Simulation summary

[r²SCAN+rVV10] La3AgSnSe7 (P63): volume per atom = 27 Å³ per atom
[r2SCAN meta-GGA] AlB2-type MgB2: bulk modulus B = 153 GPa [measured: bulk modulus 151 GPa (X-ray powder diffraction in diamond anvil cell)]
[DD-r²SCANH with spin-orbit coupling] orthorhombic Cu2CdGeS4: calculated E_gap = 1.7 eV [measured: band gap 2.05 eV (orthorhombic wurtzite-like, quoted from earlier experiment)]
[r2SCAN meta-GGA] KLa20Ag3S32(312) slab (I-4): surface energy γ = 0.7 J m-2
[r²SCAN+rVV10] CsCl-type LaTl (Pm-3m): volume per atom = 31 Å³ per atom [measured: volume 30.49 Å³/atom (diffraction)]
[r2SCAN meta-GGA] HfZr4O (C2/c): mass per unit volume = 7.85 g cm⁻³, energy above the convex hull of competing phases = 24 meV/atom, cohesive energy per atom = 6.33 eV per atom, density of states at the Fermi level = 0.49 per eV per atom
[r²SCAN+rVV10] In2AlP3 (I-4m2): E_f = -0.5 eV per atom
[RPBE] ZrFe3Ge2(11-20) slab (P63/mmc), slab: large: ΔE_O (RPBE) = -1.51 eV
[r²SCAN+rVV10] KCuTiTe3 (P21/m): crystal elongation from the Wulff construction = 1.05, flatness of the Wulff polyhedron = 1.04, area fraction of the dominant facet family in the Wulff shape = 27 %, average surface energy of the equilibrium crystal shape = 0.375 J m-2, 5 nm particle formation energy = -0.723 eV per atom, sphericity of the equilibrium crystal shape = 0.92
[r²SCAN+rVV10] Sc6Bi5Te(10-1) slab (C2/m): work function Φ = 3.9 eV
[r²SCAN+rVV10] Cu2BeSnTe4 (Pc): mass per unit volume = 5.97 g cm⁻³, energy above the convex hull of competing phases = 23 meV/atom, cohesive energy per atom = 3.42 eV per atom
[HSE06 hybrid DFT] MgZrMo3O12 (Pna21): calculated E_g (direct) = 5.07 eV, mass per unit volume = 3.20 g cm⁻³, energy above the convex hull of competing phases = -24 meV/atom
[r²SCAN+U] Li2NiTiO4 (P2/m): mass per unit volume = 4.27 g cm⁻³, energy above the convex hull of competing phases = 38 meV/atom
[r2SCAN meta-GGA] SrCa2Ag (Cmcm), neutral point defect Va_Sr: change in net magnetic moment per vacancy = -3.07 μB
[r2SCAN meta-GGA] Li2Ga3SbO8 (R-3m): mass per unit volume = 5.32 g cm⁻³, energy above the convex hull of competing phases = 20 meV/atom, cohesive energy per atom = 4.67 eV per atom
[r2SCAN meta-GGA] In5As3Se3 (Pmm2): volume per atom = 30 Å³ per atom
[r2SCAN meta-GGA] Rb2Mg2S3 (C2/m): E_f = -1.6 eV per atom
[r²SCAN+rVV10] K3AlF6 (Fm-3m): bulk modulus B = 50 GPa
[r2SCAN meta-GGA] Sc2NbC2 (C2/c): mass per unit volume = 4.68 g cm⁻³, energy above the convex hull of competing phases = 29 meV/atom, cohesive energy per atom = 6.62 eV per atom, density of states at the Fermi level = 0.35 per eV per atom
[r2SCAN meta-GGA] CaPt5As (P4/mmm): shear modulus = 62 GPa, elastic modulus = 167 GPa
[HSE06 hybrid DFT] orthorhombic Y2W3O12 (Pbcn): volume per atom = 21 Å³ per atom
[DFT (PBEsol)] TaV3C (Pnma), (102) surface: work function Φ = 4.1 eV
[r2SCAN meta-GGA] Li6Mn2O7 (P-1): shear modulus = 81 GPa, elastic modulus = 197 GPa
[HSE06 hybrid DFT] rock-salt SrTe (Fm-3m): calculated E_g (direct) = 3.29 eV, calculated band gap including spin-orbit coupling = 2.19 eV [measured: smallest direct gap 3.6 eV (optical spectroscopy)]
[DFT (PBEsol)] Cu8Ga7SbO16 (C2/m): E_f = -1.3 eV per atom
[r²SCAN+rVV10] TlAgTe (Pnma): mass per unit volume = 8.79 g cm⁻³, energy above the convex hull of competing phases = -11 meV/atom, cohesive energy per atom = 2.92 eV per atom
[G0W0@r²SCAN] Sr5Sn2As6 (Pbam), start: r²SCAN: smallest direct quasiparticle gap from G0W0 on top of r2SCAN = 0.92 eV, r2SCAN-based G0W0 direct–fundamental gap difference = 0.05 eV
[r2SCAN meta-GGA] IrZn4 (I4/m): shear modulus = 51 GPa, elastic modulus = 136 GPa
[r²SCAN+rVV10] Na2Y2B2TeO10 (P21/c): mass per unit volume = 4.36 g cm⁻³, energy above the convex hull of competing phases = -16 meV/atom, cohesive energy per atom = 5.90 eV per atom [measured: density 4.339 g/cm³ (calculated from X-ray cell, X-ray diffraction)]
[r²SCAN+U] TiV2O4(100) slab (Fd-3m), on: cation: CO adsorption energy at a metal or metalloid cation site = -1.31 eV
[r²SCANh] Sn8WO12(SO4)7 (C2): net magnetic moment μ = 0.0 Bohr magnetons per atom
[r2SCAN meta-GGA] Tb3PSe2 (Immm): bulk modulus B = 86 GPa